formula & symmetry & case & measured & functional & remark & result \\
\hline
Ni3CoLa4Ca2 & Cm, monoclinic & - & - & r2SCAN meta-GGA & - & a-axis length 8.124 Å; lattice constant b 7.750 Å; length of lattice vector c 8.671 Å; calculated density 5.448 g/cm^3; average distance from each atom to its closest neighbor 2.860 Å; β angle of the conventional unit cell 103.5 deg \\
Sn2La6ON & Fm-3m, cubic & - & - & r2SCAN meta-GGA & - & V/N 26.3 Å³ per atom \\
Mg2PtPd & P4/mmm & - & - & MACE-MPA-0 (machine-learned potential) & doubtful: it relaxed to a cell whose proportions differ from the given one's by over 8% & compression modulus 100 GPa \\
18R-zinc sulphide & R3m, rhombohedral & - & ZnS (sphalerite, F-43m): band gap 3.6 eV & DSH & - & computed minimum vertical band gap 3.991 eV \\
Be2SeTe & I-42d, tetragonal & - & - & DFT (PBEsol) & - & a-axis length 5.370 Å; length of lattice vector c 10.72 Å; calculated density 4.826 g/cm^3; average distance from each atom to its closest neighbor 2.284 Å; average distance between Be and its 4 nearest neighbours 2.327 Å \\
Bi2SrO6 & P-31m, trigonal & - & - & HLE17 & - & computed minimum vertical band gap 1.889 eV \\
GeSi2 & P-3m1 & +1% biaxial strain in the (0001) plane & - & DFT (PBEsol) & - & E_strain 2.589 meV atom⁻¹; average in-plane stress (tensile positive) 1.964 GPa \\
Ir3Si2 & C2/m, monoclinic & - & - & rev-vdW-DF2 & - & V/N 14.3 Å³ per atom \\
cubic zinc peroxide & - & +2% biaxial strain in the (001) plane & - & HSE06 hybrid DFT & - & computed minimum vertical band gap 4.491 eV; E_strain 5.647 meV atom⁻¹; average in-plane stress (tensile positive) 4.425 GPa \\
Al4RhCu3 & Im-3m, cubic & - & - & PET-OMat-S (machine-learned potential) & - & G_H 42.58 GPa; Young's modulus (Voigt–Reuss–Hill average) 115.5 GPa; highest zone-center phonon frequency of the computed cell 322.5 cm-1; Poisson's ratio (Voigt–Reuss–Hill average) 0.356 \\
SiCl2 & Pnma & - & - & HSE06+D3 & - & a-axis length 6.795 Å; lattice constant b 3.972 Å; length of lattice vector c 13.06 Å; calculated density 1.865 g/cm^3; average distance from each atom to its closest neighbor 2.042 Å; average distance between Si and its 2 nearest neighbours 2.042 Å \\
AgCuIn2 & Pm, monoclinic & - & - & rev-vdW-DF2 & doubtful & average electron speed at the Fermi level 10.12 10⁵ m/s \\
Ga2CuAg & I-4m2, tetragonal & - & - & DFT (PBEsol) & - & V/N 15.0 Å³ per atom \\
GaIn2NAs2 & P3m1, trigonal & - & - & DFT (PBEsol) & - & minimum optical phonon frequency ω_min at the Γ point (imaginary modes negative) 36.19 cm-1 \\
Sn2GeSi2 & R-3m, rhombohedral & +0.8% biaxial strain in the (0001) plane & - & r2SCAN meta-GGA & - & a-axis length 4.215 Å; length of lattice vector c 51.75 Å; calculated density 4.582 g/cm^3; average distance from each atom to its closest neighbor 2.506 Å; shortest Sn nearest-neighbour distance 2.593 Å; maximum first-shell bond length around tin 2.831 Å \\
HfCo2Si2 & I4/mmm, tetragonal & -3% biaxial strain in the (100) plane & - & HSE06 hybrid DFT & - & near-Fermi-level density of states (DOS, window half-width ≈ 0.2 eV) 0.283 states/eV per atom; E_strain 30.76 meV atom⁻¹; average in-plane stress (tensile positive) -13.61 GPa \\
SiC & Ama2 & - & SiC (51-layer polytype, R3m): volume 10.34 Å³/atom (diffraction) & GFN1-xTB (tight binding) & doubtful: it relaxed to a cell whose proportions differ from the given one's by over 8% & V/N 12.0 Å³ per atom \\
Pt2RbCsFr2H4 & Amm2, orthorhombic & - & - & DFT (PBEsol) & - & V/N 24.9 Å³ per atom \\
Al3PAsSb & C222, orthorhombic & - & - & r2SCAN meta-GGA & - & hole effective mass (harmonic mean over directions) 0.272 mₑ \\
Mg3Cd3Se5Te & P3m1 & - & - & DFT (PBEsol) & - & compression modulus 47 GPa \\
RbNaMgCl4 & I4mm & - & - & HSE06 hybrid DFT & - & computed minimum vertical band gap 6.108 eV; hole effective mass (harmonic mean over directions) 2.171 mₑ \\
Cu2NiCo & P4/mmm & - & - & HSE06 hybrid DFT & - & heat of formation -0.02 eV/atom \\
ZnHgCd2Se4 & P3m1, trigonal & - & - & Stillinger-Weber (force field) & - & V/N 26.4 Å³ per atom \\
LiZnN (lithium zinc nitride) & F-43m, cubic & +1% uniaxial strain along [111], other dimensions held & - & PET-OMat-S+D3(BJ) (machine-learned potential) & - & minimum optical phonon frequency ω_min at the Γ point (imaginary modes negative) 337.9 cm-1 \\
CaSr2BaTe4 & P2/m, monoclinic & +0.5% biaxial strain in the (100) plane & - & r2SCAN meta-GGA & - & a-axis length 8.208 Å; lattice constant b 4.780 Å; length of lattice vector c 8.284 Å; calculated density 4.681 g/cm^3; average distance from each atom to its closest neighbor 3.340 Å; shortest Te nearest-neighbour distance 3.311 Å \\
CoIrRuNb & Pmmm, orthorhombic & at 3 GPa & - & DFT (PBEsol) & - & near-Fermi-level density of states (DOS, window half-width ≈ 0.2 eV) 0.829 states/eV per atom; average electron speed at the Fermi level 4.174 10⁵ m/s \\
Lu4SnC2Bi & P-6m2, hexagonal & - & - & HSEsol & - & near-Fermi-level density of states (DOS, window half-width ≈ 0.2 eV) 0.267 states/eV per atom; G_H 58.86 GPa; Young's modulus (Voigt–Reuss–Hill average) 146.4 GPa; C11 176.4 GPa; C12 55.56 GPa; C13 52.92 GPa \\
InAl3P3As & Amm2 & at 2 GPa & - & HSE06 hybrid DFT & - & computed minimum vertical band gap 1.751 eV \\
Al9Ni2Sr & P6/mmm, hexagonal & - & - & r2SCAN meta-GGA & - & near-Fermi-level density of states (DOS, window half-width ≈ 0.4 eV) 0.335 states/eV per atom \\
TiCu3LiS4 & P-43m, cubic & - & - & r2SCAN meta-GGA & without LO-TO splitting & highest phonon wavenumber at q = 0 (without LO–TO splitting) 444 cm-1 \\
IrMo3Zr2 & R-3m, rhombohedral & - & - & HSE06 hybrid DFT & without LO-TO splitting & highest phonon wavenumber at q = 0 (without LO–TO splitting) 299 cm-1 \\
Ti2ZrS5Se & P3m1 & - & - & HSE06 hybrid DFT & doubtful: it includes the strain energy of another functional's geometry & heat of formation -1.51 eV/atom \\